Computed values

Crystal & Symmetry & Method & Shear modulus [GPa] & Young's modulus [GPa] & experiment \\
\hline
Ga$_{3}$SrGe & I4mm, No. 107 & DFT (r2SCAN) & 22 & 59 & - \\
MnWO4 & P2/c & r2SCAN+U & 55 & 145 & - \\
BaSeF & Cmce, No. 64 & DFT (r2SCAN) & 20 & 52 & - \\
InCd$_{2}$AgSe$_{4}$ & I$\bar{4}$2m, No. 121 & r2SCAN+rVV10 & 13 & 37 & - \\
VFeSbO$_{6}$ & P4$_{2}$nm, No. 102 & r2SCAN+U+rVV10 & 114 & 294 & - \\
zeta-niobium pentoxide & - & DFT (r2SCAN) & 64 & 162 & Nb2O5 (P2/m): shear modulus = 58.5 GPa (polycrystal, 295 K, sonic resonance); Nb2O5 (phase not stated): Young's modulus = 180 GPa (298 K) \\
WTa & Pm$\bar{3}$m, No. 221 & DFT (r2SCAN) & 71 & 196 & - \\
α-Al$_{11}$La$_{3}$ & - & DFT (r2SCAN) & 52 & 126 & - \\
ordered Hf$_{0.5}$Zr$_{2.5}$Si$_{2}$ & P4/m, No. 83 & DFT (r2SCAN) & 97 & 237 & - \\
Pt2InSe3 & P-3m1 & DFT (r2SCAN) & 27 & 70 & - \\
FeGa2O4 & Imma & r2SCAN+U & 78 & 207 & - \\
InGd$_{3}$O$_{6}$ & R$\bar{3}$, No. 148 & DFT (r2SCAN) & 55 & 147 & - \\